(001) K2VBr6 surface (C2/m), 11.8 Å film / HSE / computed bandgap energy 1.89 eV
columbite-type tin dioxide, Mn_Sn defect, 25% Mn / DFT-LDA / net μ_spin per cell 3 μ_B / maximum spin magnetic moment on a single atom 2.847 μ_B
ordered Zr0.5Ti0.5O2 (I4_1md) / BLYP (remark: doubtful: it includes the strain energy of another functional's geometry) / ΔHf -3.34 eV per atom [experimental value: ZrTiO4 (alloy, Pbcn): formation enthalpy = -2024 kJ/mol (298.15 K, oxide-melt solution calorimetry)]
YRu4P2 (P4_2/mnm), Fe_Ru defect, 1 in 16 / r²SCAN / energy of substitution 0.17 eV
(010) Sc3Rh surface (Pnma), 8.4 Å film / vdW-DF2 / density of states N(E) averaged over approximately EF ± 0.2 eV 1.444 states/eV per atom
A15 Mo3Ge, In_Ge defect, 1 in 8 / r2SCAN+SOC (remark: doubtful: the average over energy may be far from the value at the Fermi level itself, and can even change the other way) / density of states N(E) averaged over approximately EF ± 0.4 eV 0.488 states/eV per atom
(11-20) CoPd surface (P-6m2), 4.0 Å film / HSE (remark: doubtful: it includes the strain energy of another functional's geometry) / E_surf 1.49 J/m2
InAlTe3 (R3m), atomically thin sheet, 1 layer / HSE12 (remark: doubtful) / work function 5.57 eV
(010) Pt3SSe3Te2 surface (Cm), 3.9 Å film / r²SCAN (remark: doubtful: it includes the strain energy of another functional's geometry) / E_surf 0.45 J/m2
Hf5S8 (R-3m), Cl substituting for S (3-fold site), 1 in 16 / GGA-PBEsol / density of states N(E) averaged over approximately EF ± 0.4 eV 0.342 states/eV per atom
KCN6O2 (P-1), P_C defect, 1 in 4 / HSE / energy of substitution 1.85 eV
Ag2SiS3 (Cmc21), (100) surface, 17.1 Å film / r²SCAN / ionization energy 5.92 eV
Y2PtGa2 (C2/m) / PET-OMAD-S (machine-learned potential) / GH 31.80 GPa / E_Hill 84.96 GPa / Voigt-Reuss-Hill Poisson ratio ν_VRH 0.336 / aggregate compressional wave velocity VP 3.966 km/s / transverse wave speed cT in a polycrystalline solid 1.971 km/s / elastic-constant Debye temperature TD 239.5 K
CaMgY2, slab model of the (110) surface, about 8 Å thick (on the ordered crystal's own axes), with Na for the outermost Ca / EV93 / work function 2.86 eV
VWC2 (P4/mmm) / GGA-PBEsol / cell volume per atom 9.6 Å³/atom
(001) Ti2GeO6 surface (C2/c), 10.1 Å film / HSE (remark: doubtful: it includes the strain energy of another functional's geometry) / E_surf 1.17 J/m2